First-principles data

[hybrid DFT (HSE06)] MgInF6 (Fm-3m): formation energy = -2.42 eV/atom
[PBE0] NbS2Cl2 (C2/m): theoretical band gap = 3.15 eV [expt.: band gap = 1.89 eV (single crystal, 298 K, indirect, optical absorption)]
[DFT (r2SCAN)] In3Al3P2Sb4 (P3m1), 3 GPa: min. optical phonon freq. at Γ (imag. as negative) = 27.54 cm^-1
[DFT (r2SCAN)] ZnTa2O6 (zinc tantalate) (C2) (remark: doubtful): average electron effective mass = 1.44 mₑ
[hybrid DFT (HSE06)] MgZn2O3 (Immm): theoretical band gap = 3.49 eV [expt.: MgZn2O3 (alloy, P63mc): band gap = 3.99 eV (film, optical transmission)]
[DFT (r2SCAN)] Na2HfAs2 (P-3m1): atomic volume = 22.7 Å³/atom
[hybrid DFT (HSE06)] SrAu2Ge2 (I4/mmm): theoretical band gap = 0.00 eV
[DFT (PBEsol)] NaLiBe2Sb2 (P-3m1): theoretical band gap = 0.84 eV
[HSE06+D3] orthorhombic antimony triselenide (Pnma), uniaxially strained by -1% along [001]: longest Sb–X distance (X = first-shell neighbor) = 2.976 angstrom, average lateral strain = 0.328 %
[DFT (r2SCAN)] AgCu5 (R32), cell parameters taken from RhCu5: ρph(300 K) in the ab plane = 2.485 μΩ·cm, c-axis electron-phonon resistivity at 300 K = 2.716 μΩ·cm, λ = 0.172, mean free path of electrons at 300 K = 31.92 nm
[DFT (r2SCAN)] YSAt (P21/m): static εr = 8.0
[DFT (r2SCAN)] TaNiCo4 (F-43m): atomic volume = 11.9 Å³/atom
[rVV10] orthorhombic germanium monosulfide (Pnma): formation energy = -0.43 eV/atom [expt.: formation enthalpy = -69 kJ/mol (298 K)]
[hybrid DFT (HSE06)] AgCu2AsTe4 (I-42m), biaxially strained by +1.6% in the (001) plane (remark: doubtful): theoretical band gap = 0.28 eV
[hybrid DFT (HSE06)] CsKO2Cl (Cm), on the lattice of CsRbO2Cl: theoretical band gap = 0.00 eV
[DFT (PBEsol)] Ti6Rh2MnCo3 (I4mm): volumetric mass density = 7.575 g/cm^3, mean nearest-neighbour (NN) spacing = 2.549 angstrom, a = 4.203 angstrom, c-axis lattice parameter = 17.98 angstrom, average distance between Co and its 8 nearest neighbours = 2.549 angstrom, average distance between Mn and its 8 nearest neighbours = 2.545 angstrom
[SevenNet-l3i5 (machine-learned potential)] CoAgTe4 (P2/m): formation energy = -0.12 eV/atom
[hybrid DFT (HSE06)] Fe2Ni3Pd (P4/mmm) (remark: doubtful: it relaxed to a cell whose proportions differ from the given one's by over 8%): net magnetic moment μ = 1.60 μB/atom
[EV93] SrP3 (C2/m): theoretical Eg^dir = 1.196 eV
[DFT-LDA] CaGa4 (I4/mmm): atomic volume = 19.1 Å³/atom
[DFT (PBEsol)] ordered SrS0.5Te0.5 (R-3m): theoretical Eg^dir = 2.104 eV
[PET-OMat-S (machine-learned potential)] KCu2As2 (I4/mmm): min. optical phonon freq. at Γ (imag. as negative) = 25.32 cm^-1
[PBE0] In2Ga3As4Sb (R3m): theoretical Eg^dir = 0.507 eV
[hybrid DFT (HSE06)] Mg4La (I4/m): theoretical band gap = 0.00 eV